First-principles data

According to GGA-PBE, Mn2 Ni1 Zn1 in P4/mmm has a density of states within about 0.2 eV of the Fermi level of 0.716 states/eV per atom, a mean Fermi velocity of 3.311 10⁵ m/s, a spin polarisation near the Fermi level of -45.07 % and a largest spin moment on one atom of 3.389 μB.

At the PET-OMat-S (machine-learned potential) level, Li3Sb in Fm-3m shows a volume of 17.6 Å³/atom. Experiment gives it a volume of 17.75 Å³/atom (diffraction).

According to GGA-PBEsol, Bi1 Cd3 P1 in Cmme has a lattice constant a of 7.681 Å, a lattice constant b of 10.60 Å, a lattice constant c of 6.340 Å, a density of 7.427 g/cm³, a mean distance to the nearest neighbour of 2.696 Å and a shortest distance from Bi to its first shell of neighbours of 3.012 Å.

At the LDA level, Hf1 N2 Ti1 in P4/mmm (constrained to the HfZrN₂ lattice) shows a mean distance to the nearest neighbour of 2.248 Å and a mean distance from the Ti site to its 6 nearest neighbours of 2.249 Å.

According to r²SCAN, B6 Ni1 O12 Sr2 in R3̄ has a largest spin moment on one atom of 1.720 μB.

According to SevenNet-0 (machine-learned potential), Cr2 Mo1 N4 Ta1 in Pmm2 has a volume of 9.9 Å³/atom.

According to GGA-PBEsol, Ge1 Sn1 in P3m1 ([0001] axis strained uniaxially by -1.2%) has a lattice constant a of 4.321 Å, a lattice constant c of 14.05 Å, a density of 5.595 g/cm³, a mean distance to the nearest neighbour of 2.600 Å, a shortest distance from Ge to its first shell of neighbours of 2.484 Å and a longest distance from Ge to its first shell of neighbours of 2.641 Å.

At the GGA-PBEsol level, Ba1 O2 Sr1 in P4/mmm shows a volume of 19.2 Å³/atom.

At the GGA-PBEsol level, Ge1 Sb1 Sc1 Te4 in I4̄m2 shows a volume of 29.5 Å³/atom.

According to HSE, Hf11 O24 V1 in Pmm2 has a calculated band gap of 3.11 eV.

At the MACE-MPA-0 (machine-learned potential) level, As1 Nb2 P1 in Pc ([001] axis strained uniaxially by +0.75%) shows an energy relative to the unstrained cell of 0.621 meV/atom and a uniaxial stress, positive in tension of 1.612 GPa.

At the rev-vdW-DF2 level, ottemannite Sn₂S₃ ([010], [001] shear strain component = +1.5%) shows a hole mass (harmonic mean over directions) of 0.719 m_e, an energy relative to the unstrained cell of 0.310 meV/atom and a shear stress of 0.285 GPa.

According to MACE-MPA-0 (machine-learned potential), In2 Nb3 Ta3 in Pmm2 has a bulk modulus of 115 GPa.

At the GGA-PBEsol level, Ni1 Pd4 Pt1 Si3 in Pm shows a lattice constant a of 6.439 Å, a lattice constant b of 3.372 Å, a lattice constant c of 6.440 Å, a density of 10.35 g/cm³, a mean distance to the nearest neighbour of 2.417 Å and a β of the conventional cell of 118.7 °.

According to GGA-PBEsol, Hg1 Nd2 O6 Sn1 in P4/mmm has an energy of formation of -1.83 eV/atom.

According to LDA, a two-dimensional structure of C2 Co1 N2 S2 has a lattice constant a of 3.442 Å, a lattice constant b of 10.11 Å, a mean distance to the nearest neighbour of 1.397 Å, a height between the outermost atoms of 2.836 Å, a shortest distance from N to its first shell of neighbours of 1.174 Å and a longest distance from N to its first shell of neighbours of 1.174 Å.